First-principles data

tetragonal Nb5Mo3 (P4/mmm, #123) ((100) plane strained biaxially by -1%) was studied in r2SCAN+D3(BJ)-ATM, where its mean atomic volume equals 16.6 A^3/atom.

trigonal Hg3Al3S3I2Br (P31m, #157) was studied in r2SCAN, where its mean atomic volume equals 29.7 A^3/atom.

monoclinic K3Bi3Te2SSe3 (Cm, #8) was studied in PBEsol, where its mean atomic volume equals 31.3 A^3/atom.

hexagonal Ag2Zn4AlSi (P-6m2, #187) was studied in PBEsol, where its mean atomic volume equals 16.2 A^3/atom.

Within GFN1-xTB (tight binding), c-BAs (+1% axial strain in the [001] direction) is found to have a mean atomic volume of 13.1 A^3/atom. Experiment gives unstrained BAs (F-43m) a volume of 13.63 Å³/atom (diffraction).

Within r2SCAN, orthorhombic MoIrSi (Imma, #74) is found to have a mean atomic volume of 14.1 A^3/atom.

Within r2SCAN, trigonal CdPb5Se3Te3 (P3m1, #156) is found to have a mean atomic volume of 37.8 A^3/atom.

rhombohedral CdHgZn2S4 (R3m, #160) was studied in r2SCAN+D3(BJ), where its mean atomic volume equals 22.2 A^3/atom.